formula; space group; system; functional; remark; result; measured
ScTlS2; P6_3/mmc, no. 194; -; vdW-DF-C09; -; "computed largest energy gap near the Fermi level 0.875 eV; computed E_gap (HOMO-LUMO) 0.875 eV"; band gap 1.51 eV (optical)
Na4SSe (101) surface; P4/mmm, no. 123; 3.8 Å film; LAK; -; IP 4.20 eV; -
chromatite (CaCrO4); -; (110) face, 5.2 Å film; PET-OMat-S (machine-learned potential); -; surface formation energy 0.40 J m-2; -
Fe2Co; Cmme, no. 67; -; DFT-PBE; -; "cell parameter a 2.842 Å; b lattice parameter 4.028 Å; c-axis lattice parameter 12.10 Å; theoretical density 8.185 g/cm^3; ⟨dNN⟩ 2.453 Å; shortest interatomic distance d_min 2.447 Å"; -
GeSi3; R3m, no. 160; -; DFT-PBEsol; doubtful: it includes the strain energy of another functional's geometry; ΔHf 0.01 eV/atom; -
HfZrO4; Pmmn; (010) surface, 8.9 Å film; DFT-PBE; -; computed energy band gap 3.07 eV; -
InGaSbAs (11-20) surface; R3m, no. 160; 8.6 Å film; vdW-DF2; -; IP 4.80 eV; -
Mg2Zn2SiGeS8; C2/m, no. 12; -; DFT (LDA); -; computed E_gap (HOMO-LUMO) 0.027 eV; -